Simulation summary

When the (100) surface of In3GaP4 [I-42m] (14.4 Å film) is calculated with DFT-HSE06, the computed Eg is 1.86 eV. Experiment gives In0.75Ga0.25P (P63mc) a band gap of 1.6 eV (nanostructure, 10 K, photoluminescence assigned to band-to-band emission).